DFT results

With MVS, we obtain for hexagonal LiSrAs (space group P-6m2) a calculated band gap of 1.16 eV.
Calculations on orthorhombic Mg2Ba2SeS3 (space group Pmm2) (-1% uniaxial strain along [001]) with TASK yield a calculated band gap of 3.68 eV.
Calculations on ScNbO4 (space group C2/m) with PBEsol yield a calculated band gap of 3.26 eV. In experiments on ScNbO4 (monoclinic wolframite-type, P2/c), the band gap is 4.8 eV (powder, UV-vis diffuse reflectance).
Calculations on rhombohedral CdNa2Cs2P2 (space group R-3m) with PBEsol yield a calculated band gap of 0.90 eV.
With PBEsol+D3(BJ), we obtain for rhombohedral Sn2Cd3MgO8 (space group R-3m) a calculated band gap of 0.44 eV.
With HSE06, we obtain for trigonal Mg2CaAs2 (space group P-3m1) a calculated band gap of 1.93 eV.
With LDA, we obtain for triclinic KHBrI (space group P1) a calculated band gap of 3.58 eV.
With r2SCAN+D4, we obtain for tetragonal Bi2Na2O2SSe (space group P4mm) (+1.5% uniaxial strain along [001]) a calculated band gap of 1.32 eV.